Calculated properties

* Mn2Sr2O5 (Pbam, #55): DFT-r2SCAN maximum magnetic moment on an individual atom 3.07 μB, magnetization 0.00 T, E(lowest non-FM order) − E(FM) -80 meV per magnetic atom; vs lab value: ordered moment 3.44 μB (for Mn, 20 K, neutron powder diffraction)
* BaZnC2O6 (R-3, #148): r2SCAN+rVV10 formation energy -2.03 eV atom⁻¹
* Co2Mn5 (C2/m, #12), (111) slab: DFT-r2SCAN work function Φ 4.01 eV
* Y2CSe (P6_3/mmc, #194): DFT-HSE06 theoretical E_g (direct) 1.01 eV
* Co3Fe (Fm-3m, #225): DFT-r2SCAN shear modulus G 104 GPa, Young's modulus E 267 GPa
* Mn3W2Si (P6_3/mmc, #194), (10-10) slab: DFT-r2SCAN surface energy σ 2.51 J m⁻²
* Na2Mn3O7 (P-1): DFT-r2SCAN bulk modulus B 84 GPa
* cubic cesium perchlorate (F-43m, #216): DFT-r2SCAN ρ 3.14 g/cm³, formation energy ΔE_cp relative to the most competing phases 32 meV/atom, cohesive energy 2.96 eV atom⁻¹; vs lab value: CsClO4 (phase not stated): density 3.327 g/cm³ (277 K, orthorhombic)
* delafossite cuprous ferrite (R-3m, #166): a test of r2SCAN+U's magnetic order (no splitting calculated) (remark: not an altermagnet) mean AM spin splitting at the HSE06 level 0.000 eV
* Fe2ScSi2 (I4/mmm, #139), (116) slab: DFT-r2SCAN work function Φ 4.32 eV
* Ni4Ir3 (I4/mmm): DFT-r2SCAN ρ 15.59 g/cm³, formation energy ΔE_cp relative to the most competing phases 76 meV/atom, cohesive energy 5.65 eV atom⁻¹, DOS at the Fermi level 1.11 per eV per atom
* Tc2VGe (Fm-3m, #225): r2SCAN+DMFT at 600 K with a fixed double counting magnetic-ion character at the poorer band edge in DMFT, set to 0 if gapless or if a wide band determines the gap 0.00 %